DFT results

crystal  symmetry  case  method  remark  result  experimental value
4H-carborundum  P63mc, no. 186  biaxially strained by +1% in the (10-10) plane, cell otherwise fixed  PBEsol  -  mean NN distance 1.893 Å; shortest bond length from Si to its first coordination sphere 1.892 Å; maximum distance from Si to its first-shell neighbors 1.912 Å  -
Au  Fm-3m  -  RPBE  -  stiffness matrix element C44 22.04 GPa; νH 0.438; vL (polycrystal) 2.838 km s⁻¹; vt (polycrystal) 0.944 km s⁻¹; ΘD (elastic) 120.9 K  C44 42 GPa (fcc), Poisson's ratio 0.42, longitudinal speed of sound 3.24 km/s (approximate), transverse speed of sound 1.2 km/s (approximate), Debye temperature 162 K (fcc)
Heusler TiAlRu2  -  -  PBE  -  electronic density of states near the Fermi level (within about 0.2 eV) 0.906 states/eV per atom; mean Fermi speed 3.283 10⁵ m/s; GH 92.99 GPa; E_VRH 243.1 GPa; stiffness matrix element C11 330.2 GPa; stiffness matrix element C12 150.1 GPa  -
WSeTe  P-3m1, no. 164  +2% (0001) biaxial strain  SevenNet-0+D3(BJ) (machine-learned potential)  -  cell volume per atom 22.9 Å³ per atom  -
SnSi7C8  P3m1  +1.2% biaxial strain in the (0001) plane  PET-MAD-S 1.6 (machine-learned potential)  -  strain energy Es 5.030 meV atom⁻¹; mean in-plane normal stress in the tension-positive convention 5.961 GPa  -
cubic perovskite lead hafnium oxide  -  -  r2SCAN  doubtful  hole effective mass (harmonic mean over directions) 0.503 m0  -
Ba2ScSbO6  P4/mmm  -  SevenNet-l3i5 (machine-learned potential)  without LO-TO splitting  highest-frequency Γ mode without LO–TO splitting 641 cm-1  -
LaYGa2O6  P4/mmm, no. 123  P = 6 GPa  PBEsol  -  calculated lowest direct bandgap 3.531 eV  -
stannite copper manganese tin sulfide  -  biaxially strained by +1.5% in the (001) plane, cell otherwise fixed  MACE-MPA-0 (machine-learned potential)  -  strain energy Es 3.808 meV atom⁻¹; mean in-plane normal stress in the tension-positive convention 1.905 GPa  -
Ge2CO2  -  ultrathin sheet, under an in-plane biaxial strain of -1.5%  PET-MAD-S 1.6 (machine-learned potential)  -  strain energy Es 5.009 meV atom⁻¹; average in-plane stress σ2D (+ tensile, − compressive) -2.865 N/m  -
HfGeSi2O8  P1  -  MACE-MPA-0 (machine-learned potential)  -  GH 102.6 GPa; E_VRH 263.7 GPa; Γ-point frequency of the computational cell's topmost phonon branch 948.3 cm-1; ΔE vs. C222 order -96.25 meV atom⁻¹; νH 0.284; vL (polycrystal) 7.605 km s⁻¹  -
MoSi2-type Hf2Cu  -  +1.6% (001) biaxial strain  vdW-DF-C09  -  frequency of the lowest Γ-point optical mode (negative values denote imaginary frequencies) 127.7 cm-1  -
GeHfO4  Cmmm  -  PBE  -  calculated lowest direct bandgap 1.433 eV  -
Ta2NbCo9  P-3m1, no. 164  P = 2.5 GPa  LDA  -  electronic density of states near the Fermi level (within about 0.4 eV) 1.056 states/eV per atom  -
dilithium oxide  Fm-3m, no. 225  -  PBE  -  cell volume per atom 8.3 Å³ per atom  volume 8.22 Å³/atom (diffraction)
Y3InN4  I4/mmm, no. 139  -  PBEsol  -  GH 110.8 GPa; E_VRH 272.4 GPa; stiffness matrix element C11 315.3 GPa; stiffness matrix element C12 89.06 GPa; stiffness matrix element C13 101.4 GPa  -
Heusler MnFe2Al  -  -  PBEsol  not the ground state  electronic density of states near the Fermi level (within about 0.2 eV) 0.504 states/eV per atom; mean Fermi speed 1.124 10⁵ m/s; near-EF spin polarization 78.87 %; max. atomic spin moment ms 2.191 μ_B  -
BaSrZr2O6  Amm2, no. 38  -  PBEsol  -  lattice parameter a 8.317 Å; b lattice parameter 5.884 Å; lattice parameter c 5.899 Å; ρ 5.791 g/cm³; mean NN distance 2.212 Å  -
InGaPAs  Pm  -  PBEsol  -  lattice parameter a 7.077 Å; b lattice parameter 4.066 Å; lattice parameter c 7.082 Å; ρ 5.033 g/cm³; mean NN distance 2.445 Å; β (conventional cell) 109.9 deg  -
In4TeSeS2  P3m1, no. 156  +1% (0001) biaxial strain  HSE06  -  calculated bandgap 0.81 eV  -
GeSb2Se2Te2  R-3m  at 2 GPa  revTPSS  -  electronic density of states near the Fermi level (within about 0.2 eV) 0.451 states/eV per atom  -
Co2Ni  Cm, no. 8  under uniaxial strain of +3% in the [001] direction  LDA  -  net magnetic moment μ 1.33 μB per atom  -
AgAl  P-6m2, no. 187  -  PBE  -  electronic density of states near the Fermi level (within about 0.2 eV) 0.255 states/eV per atom; mean Fermi speed 10.09 10⁵ m/s; Drude plasma energy ħω_p averaged over directions 6.972 eV; in-plane Drude plasma frequency 6.990 eV; c-axis Drude plasma frequency 6.935 eV; product of resistivity and electron mean free path, averaged over directions 11.93 10⁻¹⁶ Ω m²  -
Sn2AsBr  Amm2  -1.5% uniaxial strain along [100]  rev-vdW-DF2  -  mean Fermi speed 4.446 10⁵ m/s; strain energy Es 0.883 meV atom⁻¹; longitudinal stress in uniaxial tension (+) or compression (−) -0.542 GPa  -
BaAl2TiO6  R32  -  rigid-ion Morse (force field)  -  cell volume per atom 11.2 Å³ per atom  -
Ca4PtO6  R-3c  -  SevenNet-l3i5 (machine-learned potential)  -  formation energy -2.33 eV/atom  -
hydrophilite (calcium dichloride)  -  +2% (100) biaxial strain  PBEsol  -  static dielectric constant κ 7.2  unstrained CaCl2 (deformed rutile, Pnnm): static permittivity 10.5
alpha-molybdenum diboride  -  +0.75% [0001]/[11-20] shear strain  PBEsol  doubtful: differences from other cells or methods may come from unequal k-meshes, smearings or other settings; without LO-TO splitting  highest-frequency Γ mode without LO–TO splitting 850 cm-1  -
titanium(II) selenide  P63/mmc, no. 194  -2.4% (0001) biaxial strain  PBEsol  -  out-of-plane strain normal to (0001) 1.705 %  -
Tl4AsF  R-3m  -  SevenNet-0 (machine-learned potential)  -  cell volume per atom 28.8 Å³ per atom  -
Ge3Pb5O8  Imm2, no. 44  -  PBEsol  -  formation energy -1.16 eV/atom  -
LaNbS4  Cm, no. 8  P = 1 GPa  PBE  doubtful  electronic density of states near the Fermi level (within about 0.2 eV) 0.378 states/eV per atom  -